DFT results

PBE+D3(BJ) run on In3GaSe4 (P3m1), Cl substituting for Se (site 1 of 4), 1 in 16 (remark: doubtful: the moment doesn't fit the electron count, so bands are partly filled on this k-mesh) finished: net spin magnetisation per cell = 0.556 μ_B, largest local spin magnetic moment μ_spin = 0.052 μ_B
PET-OMat-S (machine-learned potential) run on NiPdSi2 (Pmn2_1, #31) (remark: without LO-TO splitting) finished: top zone-centre optical mode = 415 cm⁻¹
HSE run on AlGaO3 (R-3, #148), neutral vacant O site, simulation box of 40 atoms finished: theoretical largest Eg near the Fermi energy = 4.412 eV, theoretical HOMO-LUMO gap = 4.412 eV; vs measured: AlGaO3 (alloy, R-3c): band gap 6.45 eV (film, XPS energy-loss onset)
AM05 run on Li2PNO6 (R32, #155), Mn atom occupying a Li lattice site, sublattice concentration 1/8 (remark: doubtful: the moment doesn't fit the electron count, so bands are partly filled on this k-mesh) finished: net spin magnetisation per cell = 4.593 μ_B, largest local spin magnetic moment μ_spin = 4.408 μ_B
PBE+D3(BJ) run on Zr3Se2S4 (P-1), sheet, 1 layer finished: valence band maximum below the vacuum level = 6.06 eV
r2SCAN+D3(BJ) run on GaIn2P3 (I-4m2, #119), (100) face, 4.0 Å slab finished: valence band maximum below the vacuum level = 5.55 eV
HSE06@PBE run on ordered GaTe0.5Se0.5 (P3m1, #156), freestanding sheet, thickness of 2 layers finished: theoretical Eg (direct) = 1.678 eV; vs measured: GaTe0.5Se0.5 (alloy, monoclinic, C2/m): band gap 1.8 eV (nanostructure, photoluminescence)
HSE06@PBE run on GaBN2 (R3m, #160), (11-20) face, 8.6 Å slab finished: theoretical energy band gap = 3.37 eV